First-principles data

formula & space group & case & functional & remark & calculated E$_g$^dir [eV] & lab value \\
\hline
ε-FeSi & P213 & +1.6% uniaxial strain along [111], other dimensions held & GW (G0W0@PBEsol) & doubtful: the gap is so narrow that the bands may be crossed or inverted & 0.137 & unstrained FeSi (P213): smallest direct gap = 0.08 eV (single crystal, 4.2 K, infrared reflectivity and THz spectroscopy) \\
zinc-blende SiGe & F-43m & +1.5% biaxial strain in the (001) plane & WC & - & 0.880 & - \\
SiO2 & P6222 & -1% biaxial strain in the (10-10) plane & HSE06@PBE & - & 7.780 & unstrained SiO2 (P42/mnm): optical gap = 8.75 eV (single crystal, 290 K, optical absorption threshold) \\
tetragonal SnBa$_3$S$_5$ & #140 & +3% biaxial strain in the (001) plane & r2SCAN+D3(BJ) & - & 2.059 & - \\
orthorhombic ZrBaGe$_2$O$_7$ & #74 & - & HSE06@PBE & - & 3.891 & - \\
Ag3PO4 & C2/c & +2% biaxial strain in the (010) plane & HSE06@PBE & - & 2.089 & - \\
rhombohedral Li$_2$GeMoO$_6$ & #148 & - & HSE06 hybrid DFT & - & 3.843 & - \\
trigonal SnSi$_7$C$_8$ & #156 & - & HSE06@PBE & - & 3.492 & - \\
germanium telluride & - & 2D sheet & HSEsol & - & 0.985 & - \\
monoclinic GaInO$_3$ & #8 & -1.5% uniaxial strain along [010] & HSE06@PBE & - & 2.871 & unstrained GaInO3 (β-Ga2O3 type, C2/m): band gap = 3.3 eV (approximate) \\
lithium niobite (LiNbO$_2$) & - & - & GW (G0W0@PBE) & - & 2.415 & - \\
orthorhombic scandium niobate & #65 & +3% uniaxial strain along [010], other dimensions held & DFT-LDA & - & 2.144 & unstrained ScNbO4 (monoclinic wolframite-type, P2/c): band gap = 4.8 eV (powder, UV-vis diffuse reflectance) \\